Calculated properties

Experiment gives HfSi2 (Cmcm) a work function of 4.51 eV (298 K). r²SCAN predicts that the (110) C49 HfSi2 surface (Cmcm) (14.3 Å thin film) has a work function of 3.2 eV.

PBE gives Ti2N2O (Cc) (remark: without LO-TO splitting) a top optical phonon of 805 cm-1.

HSE06 predicts that a 2D slab of GeTiO3 (R-3) (2L) has an electron affinity of 3.5 eV.

PBE predicts that Ga_Ge (next to 2 Ge and 2 Si) in SiGe (Pmma) (substitution level 1/16) has a lattice constant a of 3.968 Å, a lattice constant b of 3.961 Å, a lattice constant c of 11.27 Å, a mean distance from the doped site to its 4 nearest neighbours of 2.442 Å and a change in volume per atom of 0.214 %.

PET-MAD-S 1.6 (machine-learned potential) predicts that Hg2SSe (P63mc) has an energy of formation of -0.2 eV/atom.

PBE+D3(BJ) predicts that a 2D slab of BiIn2SbTe6 (Cm) (1-layer slab) (remark: doubtful) has an ionization energy of 5.1 eV.

PBE predicts that the (11-20) ScAlO3 surface (R-3) (10.2 Å thin film) has a mean distance to the nearest neighbour of 1.907 Å, a distance between the film's outermost nuclei of 9.382 Å and a shortest distance between two atoms of 1.802 Å.

PBE predicts that the (0001) HfSn2 surface (P6222) (5.1 Å thin film) has a density of states within about 0.2 eV of the Fermi level of 0.896 states/eV per atom.

PET-OMAD-S (machine-learned potential) gives the (11-20) ZrTe surface (P-6m2) (7.6 Å thin film) a surface energy of 1.1 J/m2.

In experiments on Pd (Fm-3m), the work function is 5 eV (photoelectric). PBE predicts that the (0001) hcp Pd surface (13.9 Å thin film) has a work function of 5.3 eV.

r²SCAN gives Ta3Ge5Si (C2) a calculated band gap of 0.0 eV.

PBEsol predicts that the (0001) Sc3Al surface (P63/mmc) (5.0 Å thin film) has a calculated band gap of 0.0 eV.

r²SCAN predicts that the (11-20) surface of Ti2ZrCN2 (P3m1) (6.2 Å film) has a density of states within about 0.2 eV of the Fermi level of 0.440 states/eV per atom.

r²SCAN+D3(BJ)-ATM gives 2H-TaS2 (P63/mmc) a density of states within about 0.2 eV of the Fermi level of 0.729 states/eV per atom.

PET-OMat-S (machine-learned potential) gives neutral V_C in novgorodovaite (CaCH2O3Cl) (32 atoms per supercell, pure elements as reference) a defect formation energy of 3.1 eV.

PBE predicts that In_Si (next to 2 Hf, 6 Si and 4 Ti) in HfTi3Si8 (Amm2) (6.25% In-doped) has a density of states within about 0.4 eV of the Fermi level of 0.295 states/eV per atom.

In the lab, Fe0.5Ni0.5 (alloy, Fm-3m) shows an ordered moment of 2.6 μB (for Fe, neutron diffraction and magnetometry). vdW-DF-C09 predicts that NiFe (C2/m) has a density of states within about 0.2 eV of the Fermi level of 0.863 states/eV per atom, a mean Fermi velocity of 3.014 10⁵ m/s, a spin polarisation near the Fermi level of -54.29 % and a largest spin moment on one atom of 2.492 μB.

SevenNet-l3i5 (machine-learned potential) predicts that Na4BaSrCd2Sb4 (Pm) has a bulk modulus of 26 GPa.

PET-OMAD-S (machine-learned potential) gives the (11-20) SnGe surface (R-3m) (d_slab = 8.8 Å, hydrogen termination) a surface energy relative to the bulk and H2 molecules of 0.278 J/m².

r²SCAN+rVV10 gives a 2D slab of 1T-SnSSe (1-layer slab) (remark: doubtful) an electron affinity of 5.1 eV.

LDA predicts that neutral V_O in calcite-type GaBO3 (40 atoms per supercell, pure elements as reference) (remark: doubtful: it includes the strain energy of another functional's geometry) has a defect formation energy of 6.6 eV.

When CdSe (P63mc) is measured, the volume is 28.05 Å³/atom (diffraction). MACE-MPA-0 (machine-learned potential) gives zinc-blende CdSe a volume of 30 Å³/atom.

PET-OMat-S (machine-learned potential) gives SnSi3C2Ge2 (P3m1) (remark: without LO-TO splitting) a top optical phonon of 720 cm-1.

PBE+D3(BJ) predicts that the (11-20) surface of AlInO3 (R3c) (10.4 Å film) (remark: doubtful: it includes the strain energy of another functional's geometry) has a surface energy of 1.6 J/m2.